- (11-26) In2Hg2S surface in R-3m, #166: r2SCAN+rVV10 γ_surf 0.54 J/m²
- rutile tin dioxide: r2SCANh cell volume per atom 11.9 A^3/atom; vs expt.: volume = 11.92 Å³/atom (diffraction)
- yttrium oxytelluride (Y2O2Te) in I4/mmm, #139: DFT-r2SCAN net magnetization 0.00 μB per atom
- ScPt2Si in Cmcm: DFT-r2SCAN theoretical bandgap energy 0.00 eV
- C6Te2F12 in P21/c, #14: DFT-r2SCAN net magnetization 0.00 μB per atom
- InAsS3 in Cmc21, #36: a fit to the RPA's screening (on r2SCAN's bands) range-separation parameter μ 1.26 Å⁻¹
- Ta2MoBe2 in P4/mbm, (110) surface: DFT-r2SCAN γ_surf 3.15 J/m²
- CuDySi in P63/mmc, #194: DFT-r2SCAN mass per unit volume 7.64 g/cm^3, decomposition energy ΔE_d (compound minus competing phases) -67 meV atom⁻¹, total DOS at the Fermi energy 0.37 per eV per atom
- InScS3 in Cmc21, #36: DFT-HSE06 theoretical lowest direct bandgap 3.07 eV, theoretical E_gap with SO coupling 2.97 eV, mass per unit volume 3.37 g/cm^3, decomposition energy ΔE_d (compound minus competing phases) 30 meV atom⁻¹
- Ba3US7 in Imm2: DFT-r2SCAN cell volume per atom 28.0 A^3/atom
- Zr2TiN2 in C2/m, interstitial O: DFT-r2SCAN binding energy of a single interstitial O atom 4.39 eV, ΔV on adding one O atom 1.9 Å^3, change in the cell's net magnetic moment due to a single oxygen interstitial 0.00 Bohr magnetons
- Pt6MnHf in P4/mmm, #123: DFT-r2SCAN cell volume per atom 15.5 A^3/atom
- HoFe2Ge2 in I4/mmm, (103) surface: DFT-r2SCAN (remark: on (103), nearest to Ge and Ho) activation barrier E_a for H2O(ads) dissociation calculated with the r2SCAN functional 0.72 eV, H2O dissociated-state energy with the fragments next to each other (r2SCAN meta-GGA) -0.76 eV, E_TS for H2O dissociation in r2SCAN -0.141 eV
- YBa2O4 in I4/mmm, #139: DFT-r2SCAN maximum magnetic moment on an individual atom 0.34 Bohr magnetons, saturation magnetisation μ_0M_s 0.09 T, spin polarization ratio at the Fermi energy (absolute value) 30 %, ferromagnetic stabilization energy relative to the lowest competing magnetic order 6 meV per magnetic atom
- (0001) NiMn3Zr2 surface in R-3m, #166: DFT-r2SCAN work function 3.36 eV
- ZnCu2Ho2 in P4/mbm, #127: DFT-r2SCAN (remark: 4f moments left out) net magnetization 0.00 μB per atom
- SnGa2Te in I-42d, #122: DFT-r2SCAN mass per unit volume 5.34 g/cm^3, decomposition energy ΔE_d (compound minus competing phases) 36 meV atom⁻¹, energy of cohesion 2.98 eV per atom
- ordered AgIn0.5Al0.5Se2 in I-4, #82: the study of doping limits (r2SCAN, against HSE06's band edges) lowest Fermi level attainable by p-type doping, referenced to the VBM 0.07 eV, n-type dopability limit below the conduction-band minimum (CBM) 0.20 eV
- (11-1) V2Sc2O7 surface in C2/m, #12: r2SCAN+U+rVV10 VBM depth below vacuum 5.35 eV
- MgP2 in Pna21: DFT-HSE06 theoretical lowest direct bandgap 2.32 eV
- HfSi2O6 in P42/mnm, #136: DFT-r2SCAN compression modulus 270 GPa
- Cu3IrMg2 in R-3m, #166, V_Cu^0 center, Cu-rich conditions: DFT-r2SCAN formation enthalpy 1.24 eV
- SnCeOS2 in P4/nmm, #129: DFT-r2SCAN mass per unit volume 5.46 g/cm^3, decomposition energy ΔE_d (compound minus competing phases) 10 meV atom⁻¹, energy of cohesion 5.16 eV per atom, total DOS at the Fermi energy 0.89 per eV per atom
- InRb2Ge4As7 in Cm, #8: r2SCAN+rVV10 cell volume per atom 27.5 A^3/atom